crystal & symmetry & lab value & method & compression modulus [GPa] \\
\hline
silver cadmium bromide Ag6CdBr8 & No. 225 & - & r2SCAN+rVV10 & 42 \\
NaHf4N5 & I4/m & - & r2SCAN & 241 \\
As1 Hf3 N1 & No. 63 & - & r2SCAN & 183 \\
intermetallic La5Sn4 & No. 62 & - & r2SCAN & 48 \\
Gd11YAl20O48 & F222 & - & r2SCAN & 185 \\
Sn4Sb2P & R-3m & - & r2SCAN+rVV10 & 51 \\
intermetallic MgZr5Al3 & No. 193 & - & r2SCAN & 101 \\
As1 La1 Se1 & No. 62 & - & r2SCAN & 68 \\
intermetallic Ca6Pb5 & No. 71 & - & r2SCAN+rVV10 & 36 \\
calcium aluminum carbide CaAl2C2 & No. 164 & - & r2SCAN & 132 \\
yttrium hexaboride (YB6) & No. 221 & bulk modulus = 165.9 GPa (cubic CaB6-type, 300 K, synchrotron X-ray diffraction in diamond anvil cell) & r2SCAN & 180 \\
zirconium palladium antimonide ZrPdSb & No. 62 & - & r2SCAN & 139 \\